La4Pd2Ag5 (space group P-1, triclinic) | HSE06 | electronic DOS in a window of about ±0.4 eV centered on the Fermi energy: 0.571 states/eV per atom
GaAlAsSb (space group Pmm2, orthorhombic), (0 1 0)-oriented surface, 14.6 Å thin film | r2SCAN | γ_surf: 0.65 J/m2
wolframite-type MgWO4 (space group P2/c), Cu substituting for Mg, 12.5% Cu | HSE06 | a-axis length: 4.688 angstrom | unit-cell parameter b: 5.705 angstrom | length of lattice vector c: 4.907 angstrom | mean distance between the dopant and its 6 nearest neighbours: 2.099 angstrom | ΔV_atom/V_atom: 0.060 %
TiCoGe (space group P63mc), (10-10) surface, 10.3 Å film | LDA | vacuum work function: 4.66 eV
Al3B3P4As2 (space group Cm, monoclinic), gallium atom occupying a boron lattice site (next to 1 As and 3 P), substituted fraction x = 1/6 | TASK | theoretical largest energy gap near the Fermi level: 1.002 eV | theoretical occupied-unoccupied gap: 1.002 eV
TiCu2 (space group P6_3/mmc, hexagonal), (10-10)-oriented surface, 8.3 Å thin film | r2SCAN | electronic DOS in a window of about ±0.2 eV centered on the Fermi energy: 0.726 states/eV per atom | spin polarization around the Fermi energy: -3.30 % | largest atomic spin magnetic moment: 1.297 Bohr magnetons
SiGeC2 (space group Cm, monoclinic) | HSE06 | theoretical band gap: 2.91 eV
MgLaPt4Al2 (space group R-3m, rhombohedral) | PBEsol | atomic volume: 17.5 Å³ per atom
MnRuCoGa (space group F-43m), (110) surface, 4.1 Å film | r2SCAN | average nearest-neighbour interatomic distance: 2.518 angstrom | distance between the top and bottom atomic planes of the slab: 3.180 angstrom | shortest interatomic distance d_min: 2.491 angstrom
Pd2Au8Ag (space group C2/m, monoclinic), (1 1 0)-oriented surface, 7.8 Å thin film | optB88-vdW | theoretical band gap: 0.00 eV
PbFe2SnO6 (space group Pmn2_1, orthorhombic) | rMS-RPBEl (remark: not the ground state) | magnetic moment: 0.75 μB/atom
MnFe2Ni3 (space group C2/m, monoclinic), (1 1 0)-oriented surface, 9.3 Å thin film | r2SCAN | electronic DOS in a window of about ±0.2 eV centered on the Fermi energy: 0.749 states/eV per atom | spin polarization around the Fermi energy: -56.41 % | largest atomic spin magnetic moment: 4.027 Bohr magnetons
HfZrRuCo (space group F-43m), (110) surface, 6.7 Å film | PBEsol | γ_surf: 2.07 J/m2
Ni7In3 (space group C2/m, monoclinic) | PBEsol | atomic volume: 13.0 Å³ per atom
Cr12GaSn2 (space group I4/m) | LDA | electronic DOS in a window of about ±0.4 eV centered on the Fermi energy: 0.730 states/eV per atom
La6In2Sb (space group P-62m, hexagonal), (10-10)-oriented surface, 15.1 Å thin film | r2SCAN | average nearest-neighbour interatomic distance: 3.254 angstrom | distance between the top and bottom atomic planes of the slab: 12.95 angstrom | shortest interatomic distance d_min: 3.208 angstrom
Mn2CrGeN (space group I4/mcm, tetragonal), (1 0 0)-oriented surface, 10.3 Å thin film | MACE-MPA-0 (machine-learned potential) (remark: doubtful) | γ_surf: 1.51 J/m2
HfO2 (space group P4_2/nmc, tetragonal), (1 0 0)-oriented surface, 3.6 Å thin film | GLLB-SC (remark: doubtful: the cells may differ in a second way, such as a distortion that only some of them made, so their differences needn't come from the stated change) | theoretical band gap: 6.88 eV [experiment: bulk HfO2 (P21/c): band gap 5.9 eV]
Ba2ZrPdO6 (space group Fm-3m), neutral Zr vacancy, 40-atom cell, from the pure elements | SevenNet-l3i5 (machine-learned potential) | formation enthalpy: 12.88 eV
Mg4Ru2AlIn (space group C2/m) | PET-OMat-S (machine-learned potential) | atomic volume: 18.8 Å³ per atom
TaW2Mo2 (space group R-3m, rhombohedral) | PBEsol | E_f: -0.07 eV/atom
Y2MnAuC (space group P4/mmm, tetragonal), oxygen atom occupying a carbon lattice site, substituted fraction x = 1/6 | WC (remark: doubtful: it includes the strain energy of another functional's geometry) | substitution energy: -4.75 eV
SrAgAlGa5 (space group P4mm) | HSE06 (remark: doubtful: the cell and its end members may not have kept one structure) | mixing enthalpy with respect to P4/mmm SrAgAl6 and P4/mmm SrAgGa6: 12.36 meV per atom
HgZn2SeTe2 (space group I-4m2, tetragonal), neutral tellurium vacancy, vs. pure elements, 30 atoms/cell | PBEsol (remark: doubtful) | formation enthalpy: 1.40 eV
Mg2In4Ga (space group P1, triclinic) | HSE06 | electronic DOS in a window of about ±0.4 eV centered on the Fermi energy: 0.363 states/eV per atom
SrAu3Ga2 (space group P6/mmm, hexagonal) | PBEsol+D3(BJ) (remark: doubtful) | electronic DOS in a window of about ±0.4 eV centered on the Fermi energy: 0.436 states/eV per atom
Zn7S6Se (space group Cm, monoclinic), neutral sulfur vacancy (site 5 of 6), vs. pure elements, 28 atoms/cell | PBEsol | formation enthalpy: 3.75 eV
NbTi2Si2C5 (space group P3m1, trigonal), antimony atom occupying a silicon lattice site (site 1 of 2), substituted fraction x = 1/8 | WC | electronic DOS in a window of about ±0.4 eV centered on the Fermi energy: 0.338 states/eV per atom
TlGaF6 (space group R-3), Si substituting for Ga, 1 in 4 | MACE-MPA-0+D3(BJ) (machine-learned potential) | substitution energy: -3.48 eV
TaNbC (space group P3m1, trigonal), (11-20)-oriented surface, 4.7 Å thin film | LDA | electronic DOS in a window of about ±0.2 eV centered on the Fermi energy: 0.877 states/eV per atom
LaMn2BSi2 (space group P4/mmm, tetragonal), tin atom occupying a silicon lattice site, substituted fraction x = 1/8 | HSE06 | electronic DOS in a window of about ±0.4 eV centered on the Fermi energy: 0.239 states/eV per atom | spin polarization around the Fermi energy: 45.71 % | net magnetic moment of the simulation cell (spin only): 8.966 Bohr magnetons | largest atomic spin magnetic moment: 1.489 Bohr magnetons
Zr3AlCN (space group P-3m1, trigonal) | PBEsol | a-axis length: 3.270 angstrom | length of lattice vector c: 19.61 angstrom